Calculated properties

compound, space group, system, experiment, functional, index of refraction at 589 nm (excitons included)
TlCdFBr2, "P21/m, monoclinic", "biaxial ε_∥ = +1%, (001) plane", -, HSE06+BSE, 2.256
ScGa2AlN4, "P-42m, tetragonal", "biaxially strained by -2.4% in the (100) plane, cell otherwise fixed", -, HSE06+BSE, 2.512
4H-zinc sulfide, -, [11-20] axis strained uniaxially by +1.2%, unstrained ZnS (F-43m): refractive index 2.37 (at 589 nm), HSE06+BSE, 2.565
CaMgSn2O6, "Imm2, orthorhombic", -, -, HSE06+BSE, 2.024
InAl2BN4, P-42m, at 10 GPa, -, HSE06+BSE, 2.397
YTlSe2, P63/mmc, -1% biaxial strain in the (0001) plane, -, HSE06+BSE, 3.264
CdBe3S3Se, Pmm2, +3% uniaxial strain along [100], -, HSE06+BSE, 2.519
CuCNSe, "R3m, rhombohedral", in the unit cell of CuCNS, -, G0W0+BSE, 2.378
calcium oxide, "P63/mmc, hexagonal", -, "CaO (lime, cubic, Fm-3m): refractive index 1.837 (at 589 nm)", HSE06+BSE, 1.954
orthorhombic magnesium silicon nitride, "Pna21, orthorhombic", -, -, HSE06+BSE, 2.142
SiC, P42/mnm, -1.6% biaxial strain in the (001) plane, "unstrained SiC (6H, P63mc): refractive index 2.58", HSE06+BSE, 2.653
ordered Ge0.5Si0.5O2, "Cmmm, orthorhombic", pressure: 8 GPa, -, HSE06+BSE, 1.910
K2LuGaO4, "P2/m, monoclinic", -, -, HSE06+BSE, 1.967
MgBe2ZnS4, "P-42m, tetragonal", -, -, G0W0+BSE, 2.339
SrMgS2, "P4/mmm, tetragonal", in the unit cell of CaMgS2, -, HSE06+BSE, 2.526
AlB2N3, P3m1, -, -, HSE06+BSE, 2.206
ordered SrBr0.25Cl1.75, "P-43m, cubic", -, -, HSE06+BSE, 1.882
MgInAlO4, "Imma, orthorhombic", -, -, HSE06+BSE, 1.935
Sr3CaF8, Pm-3m, -, -, G0W0+BSE, 1.514
AlB3N4, "P-43m, cubic", [111] axis strained uniaxially by -1.5%, -, HSE06+BSE, 2.144
B1 magnesium telluride, -, -, -, G0W0+BSE, 3.127
BeZn2Se3, Imm2, -, "BeZn2Se3 (alloy, F-43m): refractive index 2.4187 (ellipsometry in the visible)", HSE06+BSE, 2.797
SrMg2PAs, "P3m1, trigonal", -, -, G0W0+BSE, 3.102
CaMgS2, "P4/mmm, tetragonal", "biaxial ε_∥ = +3.6%, (001) plane", -, HSE06+BSE, 2.597